Simulation summary

PBEsol run on AgTaO3 in R-3c, neutral Ag-on-Ta antisite, 40-atom cell finished: mean outward relaxation of the nearest neighbours around the defect = 0.092 Å, largest displacement of a host atom = 0.181 Å
PBE run on rock-salt MgS finished: calculated VBM–CBM gap = 2.8 eV
PBEsol run on LuMg2B6 in Cmmm finished: calculated VBM–CBM gap = 0.0 eV
PBEsol run on Pb8TeSSe6 in P2/m (remark: doubtful: it relaxed to a cell whose proportions differ from the given one's by over 8%) finished: calculated VBM–CBM gap = 0.1 eV
r2SCAN+D3(BJ) run on ZnO in P4_2/mnm finished: V/N = 12 Å³ per atom; vs measured: ZnO (P63mc): volume 11.90 Å³/atom (293 K, diffraction)
PBEsol run on ordered GaAs0.5Sb0.5 in R3m (remark: doubtful) finished: average DOS within approximately ±0.4 eV of the Fermi level = 0.048 states/eV per atom
PBE0@PBE run on wurtzite CdS in P63mc, (10-10) surface, 10.7 Å film finished: calculated smallest valence-to-conduction band gap at the same k-point = 3.076 eV; vs measured: bulk CdS (P63mc): band gap 2.5 eV
PBEsol run on alpha-Ti in P63/mmc, (0001) surface, 6.9 Å film finished: mean nearest-neighbour (NN) spacing = 2.759 Å, separation of the film's two opposite outermost atomic planes = 4.386 Å, shortest interatomic distance d_min = 2.759 Å